DFT results

We ran r2SCAN on K2Pb2AsSb (space group P3m1) and found that its theoretical band gap is 0.48 eV.
We ran HSE06 on the (010) surface of SnSiGe2 (space group Pmc21) (14.2 Å film, hydrogen-capped) and found that its theoretical band gap is 0.85 eV.
When a (11-20) slab of RbCrSe2 (space group P-3m1) (7.6 Å thick) is calculated with mBEEF, the theoretical band gap is 0.64 eV.
When Mo3WO12 (space group Cm) is calculated with mBJ, the theoretical band gap is 2.34 eV.
When a (11-20) slab of Sr2FeAuO6 (space group R-3) (8.4 Å thick) is calculated with PBEsol+DMFT (remark: not the ground state), the theoretical band gap is 0.00 eV.
When MoAl (space group P4/nmm) is calculated with LDA+SOC, the theoretical band gap is 0.00 eV.
When Rb2N3I (space group P4/mbm) is calculated with PBEsol, the theoretical band gap is 4.07 eV.
When Hf2Zr4CO2 (space group C2/m) is calculated with PBEsol, the theoretical band gap is 0.00 eV.
We ran HSE06 on a (100) slab of SiSn (space group Pmna) (slab thickness 8.3 Å, H-passivated) and found that its theoretical band gap is 1.31 eV.
We ran HSE06 on a (111) slab of Ag3ZnIn8 (space group Pm-3m) (3.8 Å thick) and found that its theoretical band gap is 0.00 eV.
When a (010) slab of Ga5AlP4As2 (space group Cm) (5.8 Å thick) is calculated with optB88-vdW, the theoretical band gap is 0.52 eV.
When a (100) slab of Nb5In2 (space group C2/m) (5.0 Å thick) is calculated with PBEsol, the theoretical band gap is 0.00 eV.
We ran HISS on the (100) surface of SrCuO2 (space group Cmcm) (3.6 Å film) and found that its theoretical band gap is 0.00 eV. As measured, bulk SrCuO2 (Cmcm) has a band gap of 1.42 eV (single crystal, 300 K, polarized absorption).
We ran HISS+SOC on a (101) slab of Rb2TeO2F4 (space group I4/m) (5.1 Å thick) and found that its theoretical band gap is 6.52 eV.
When CuZn2Al (space group I4/mmm) is calculated with LDA, the theoretical band gap is 0.00 eV.
When an atomically thin sheet of ZrICl (space group C2/m) (1-layer slab) is calculated with HISS, the theoretical band gap is 1.35 eV.
When a (010) slab of beta-B2O3 (space group Cmc21) (6.9 Å thick) is calculated with HISS, the theoretical band gap is 9.39 eV. In the lab, bulk B2O3 (α, hexagonal, P3121) shows a band gap of 9.0 eV.
When a (100) slab of LaAuZn2In (space group I-4m2) (6.5 Å thick) is calculated with HSE06, the theoretical band gap is 0.00 eV.
We ran PBEsol on In2Ga2SeTe3 (space group Cm) and found that its theoretical band gap is 0.00 eV.
When Mo2SeTe3 (space group P2/m) is calculated with HSE12, the theoretical band gap is 1.25 eV.
We ran r2SCAN on Ti3Pt (space group Pm-3n) and found that its theoretical band gap is 0.00 eV. As measured, it has a band gap of 0 eV (a metal, no gap).
When Sb8Te3 (space group C2/m) is calculated with LDA, the theoretical band gap is 0.00 eV.
We ran WC on a (101) slab of TaRu3Ge2 (space group P4/mmm) (11.4 Å thick) and found that its theoretical band gap is 0.00 eV.
When a (110) slab of MgMnAu2 (space group Fm-3m) (4.5 Å thick) is calculated with PBEsol, the theoretical band gap is 0.00 eV.